BLYP run on β-strontium cyanamide finished: formation energy = -0.90 eV/atom; vs measured: SrCN2 (phase not stated): formation enthalpy = -72.5 kcal/mol (298 K)
HSE06+D3 run on ReO3-type scandium fluoride finished: volume = 16.2 Å³/atom; vs measured: volume = 16.15 Å³/atom (300 K, diffraction)
AM05 run on AlO(OH) in Pmn21 finished: lattice constant a = 2.842 Å, lattice constant b = 4.198 Å, lattice constant c = 4.714 Å; vs measured: a = 2.83 Å (single crystal, 295 K, single-crystal X-ray diffraction, on the paper's own axes)
PBE+D3 run on monoclinic samarium oxide (Sm2O3) in C2/m finished: volume = 14.9 Å³/atom; vs measured: volume = 14.97 Å³/atom (diffraction)